In₆Sb₅Bi in P4̄m2, no. 115 by PET-OMAD-S (machine-learned potential) -> K0 44 GPa
B₃AlN₂P₂ in P3m1, no. 156 by DFT-PBEsol -> K0 193 GPa
LiNbO3-type MnSnO₃ by rigid-ion Morse (force field) -> K0 166 GPa [experiment: MnSnO3 (perovskite structure, Pnma): bulk modulus = 196 GPa (powder, isothermal, zero-pressure value from 7-20 GPa data, derivative assumed 4, static compression)]
Fe₂Co₄ZnSi (iron cobalt zinc silicide) in R3̄m, no. 166 by PET-OMat-S (machine-learned potential) -> K0 203 GPa
C15 HfZn₂ in Fd3̄m, no. 227 by r²SCAN+SOC -> K0 123 GPa
Ir by GFN1-xTB (tight binding) -> K0 211 GPa [experiment: bulk modulus = 355 GPa]
ordered SnCd₀.₅Zn₀.₅O₂ in P4/mmm, no. 123 by DFT-PBEsol -> K0 125 GPa
LuTbFe₄ intermetallic in F4̄3m, no. 216 by PET-OMat-S (machine-learned potential) -> K0 74 GPa
Ga2Al2P3Sb in Pm by DFT (LDA) -> K0 79 GPa
Fe in Fm3̄m, no. 225 by DFT-PBEsol (remark: doubtful) -> K0 320 GPa [experiment: Fe (α (bcc), Im-3m): bulk modulus = 167 GPa (300 K)]
Pd₂MgNiO₄ (palladium magnesium nickel oxide) in C2/m, no. 12 by PET-OMat-S (machine-learned potential) -> K0 126 GPa
GaYN₂ (gallium yttrium nitride) in R3m, no. 160 by DFT-PBE -> K0 118 GPa
AlScO₃ (aluminum scandium oxide) in P3m1, no. 156 by MACE-MPA-0 (machine-learned potential) -> K0 87 GPa [experiment: AlScO3 (Pnma): bulk modulus = 218 GPa (isothermal equation of state from diffraction to 5.2 GPa)]
Mg2CdHg2Se5 in I-4m2 by MACE-MPA-0 (machine-learned potential) -> K0 40 GPa
BaSrIn6 in Fm-3m by PET-MAD-S 1.6 (machine-learned potential) -> K0 32 GPa
MnPtNi₆ intermetallic in P4/mmm, no. 123 by PET-OMat-S (machine-learned potential) -> K0 183 GPa